DFT results

Within DFT (PBEsol), a (110)-oriented slab of AuMgBa₂ (about 8 Å thick (on the ordered crystal's own axes)) is found to have a density of states within about 0.2 eV of the Fermi level of 1.113 states/eV per atom.
Within r2SCAN meta-GGA, orthorhombic CuPSe (space group Pnma) is found to have a lattice constant a of 11.51 Å, a lattice constant b of 3.722 Å, a lattice constant c of 5.411 Å, a density of 4.970 g/cm³, a mean distance to the nearest neighbour of 2.225 Å and a mean distance from Cu to its 4 nearest neighbours of 2.351 Å.
orthorhombic GaAl₂Ir₆Ca₆ (space group Immm) was studied in r2SCAN meta-GGA, where its density equals 8.203 g/cm³, its mean distance to the nearest neighbour equals 2.713 Å, its lattice constant a equals 5.705 Å, its lattice constant b equals 9.020 Å, its lattice constant c equals 11.94 Å and its mean distance from Ga to its 4 nearest neighbours equals 2.540 Å.
Within SOGGA, a neutral Al vacancy (site 1 of 2) in GaAl2BAs4 (space group R3m) (32-atom cell) (remark: doubtful: the moment doesn't fit the electron count, so bands are partly filled on this k-mesh) is found to have a theoretical gap between filled and empty levels of 0.000 eV.
Within DFT (PBEsol), the orthorhombic Co₃Mo₂Si₄(0 1 0) surface (space group Imm2) (11.6 Å film) is found to have a surface energy of 2.54 J/m².
A P_{Te} center in cubic MgTe (magnesium telluride) (space group F4̄3m) (1 in 16) was studied in r2SCAN+D4, where its substitution energy equals 2.40 eV.
C substituting for N (next to 4 Hf and 1 N) in Hf2N2O (space group C2/m) (8.33% C) was studied in r2SCAN meta-GGA, where its lattice constant a equals 13.75 Å, its lattice constant b equals 3.242 Å, its lattice constant c equals 8.090 Å, its mean distance from the doped site to its 5 nearest neighbours equals 2.211 Å and its change in volume per atom equals 0.692 %.
In experiments on PuSi (Pnma), the saturation moment per atom is 0.165 μB (saturation magnetisation). PuSi (space group Pnma) was studied in HSE06 hybrid DFT, where its net magnetic moment equals 2.94 μB per atom.
Within DFT-LDA, a Pt_{Pd} center (site 1 of 5) in tetragonal AgPd₁₄Nb (space group P4/mmm) (1 in 28) is found to have a density of states within about 0.4 eV of the Fermi level of 1.138 states/eV per atom.
the tetragonal AlCuIrRu(1 1 0) surface (space group P4mm) (10.1 Å film) was studied in r2SCAN+D3(BJ), where its surface energy equals 2.67 J/m².
Within r2SCAN meta-GGA, a Ga_{Si} center (site 6 of 9) in monoclinic Si (elemental silicon) (space group P2₁/m) (1 in 36) is found to have a lattice constant a of 6.656 Å, a lattice constant b of 3.830 Å, a lattice constant c of 14.81 Å, a mean distance from the doped site to its 4 nearest neighbours of 2.393 Å and a change in volume per atom of 0.337 %.
Within r2SCAN meta-GGA, a C_{N} center (site 2 of 2) in orthorhombic B₅N₃P₂ (space group Imm2) (1 in 21) is found to have a lattice constant a of 2.816 Å, a lattice constant b of 14.33 Å, a lattice constant c of 3.974 Å, a mean distance from the doped site to its 4 nearest neighbours of 1.638 Å and a change in volume per atom of -0.082 %.
the tetragonal Bi₃InTe₄(1 0 0) surface (space group I4/mmm) (9.6 Å film) was studied in HSE03 (remark: doubtful: it includes the strain energy of another functional's geometry), where its surface energy equals 0.17 J/m².
Within r2SCAN meta-GGA, the orthorhombic Ag₂CaGeS₄(1 0 0) surface (space group I222) (10.2 Å film) is found to have an ionization potential of 5.71 eV.
Within r2SCAN meta-GGA, a Br_{P}⁰ center in tetragonal Zn₂PBr (space group I4̄2d) (32-atom cell, from the pure elements) is found to have a formation energy of 3.05 eV.
Within r2SCAN meta-GGA, the (0001) surface of Fe6Ga (space group R-3m) (11.4 Å film) is found to have a density of states within about 0.2 eV of the Fermi level of 0.519 states/eV per atom, a spin polarisation near the Fermi level of -32.82 % and a largest spin moment on one atom of 3.216 μB.
Within DFT-LDA, a Mg_{Li} center in cubic RhLiNa₂H₆ (space group Fm3̄m) (1 in 4) (remark: doubtful: it includes the strain energy of another functional's geometry) is found to have a substitution energy of 1.20 eV.
An In_{Ti} center in tetragonal TiS₂ (titanium(IV) sulfide) (space group I4₁/amd) (1 in 8) was studied in DFT (PBEsol), where its lattice constant a equals 6.867 Å, its lattice constant c equals 9.774 Å, its mean distance from the doped site to its 6 nearest neighbours equals 2.594 Å and its change in volume per atom equals 3.655 %.
BaSrCdAs2 (space group Cmc21) was studied in HSEsol, where its theoretical band gap equals 1.12 eV.
Within r2SCAN meta-GGA, the rhombohedral Cu₂NiSr(101̄0) surface (space group R3̄m) (3.6 Å film) is found to have a density of states within about 0.2 eV of the Fermi level of 0.910 states/eV per atom.
A Tiᵢ⁰ center in monoclinic Al₇Ti (space group C2/m) (32-atom cell, Al-rich) was studied in DFT (PBEsol), where its formation energy equals 2.68 eV.
trigonal Cu₇Ni₂ (space group P3̄1m) was studied in BEEF-vdW, where its density of states within about 0.4 eV of the Fermi level equals 0.552 states/eV per atom.
A v_{Sb}⁰ center in rhombohedral ordered InP₀.₇₅Sb₀.₂₅ (space group R3m) (32-atom cell) was studied in r2SCAN+D3(BJ) (remark: doubtful: the moment doesn't fit the electron count, so bands are partly filled on this k-mesh), where its theoretical gap between filled and empty levels equals 0.000 eV.
monoclinic CrAsS₄ (space group C2/m) was studied in r2SCAN+rVV10, where its formation energy equals -0.52 eV per atom.